| Formula | Symmetry | System | Functional | Remark | Result | experiment |
|---|---|---|---|---|---|---|
| Be₂HgS₂Se₂Zn | Cmm2 | - | MACE-MPA-0 (machine-learned potential) | - | mean atomic volume 20.2 Å³/atom | - |
| Br₅ClCs₂Ir | I4mm | - | PET-OMat-S (machine-learned potential) | - | Hill shear modulus 4.81 GPa; Young's modulus (Voigt–Reuss–Hill average) 12.12 GPa; C11 15.03 GPa; C12 2.97 GPa; C13 6.49 GPa; C33 14.27 GPa | - |
| GeSiCSn | P3m1 | - | HISS | without LO-TO splitting | maximum zone-center phonon frequency (no LO-TO splitting) 740 1/cm | - |
| Ruddlesden-Popper strontium orthotitanate | I4/mmm | [001]–[110] shear strain: +0.75% | PBEsol | - | calculated band gap 1.97 eV | unstrained Sr2TiO4 (I4/mmm): band gap = 3.5 eV (powder, UV-Vis against BaSO4) |
| Sc4As3Se | Pm-3m | - | r²SCAN | - | formation enthalpy -1.71 eV atom⁻¹ | - |
| Al₂As₂InSb | Immm | - | r²SCAN-L | - | average DOS within approximately ±0.2 eV of the Fermi level 0.458 states/eV per atom | - |
| AuO₂Sc | P6₃/mmc | (0001) plane strained biaxially by +1%, remaining dimensions unchanged | HSE06 | - | calculated band gap 3.06 eV | - |
| F₆InMgTlZn | F4̄3m | - | r²SCAN | doubtful | hole effective mass (harmonic mean over directions) 1.248 m_0 | - |
| CaCd₂Cs₂S₄ | C2/m | - | PBEsol | - | formation enthalpy -1.22 eV atom⁻¹ | - |
| GaInSb | P6₃/mmc | - | rev-vdW-DF2 | - | bulk modulus B_0 42 GPa | - |
| B₂MgRu₂ | P4/mbm | - | r²SCAN+SOC | - | mean atomic volume 10.6 Å³/atom | - |
| AlMg₂NbO₆ | I4/m | - | MACE-MPA-0 (machine-learned potential) | - | formation enthalpy -2.69 eV atom⁻¹ | - |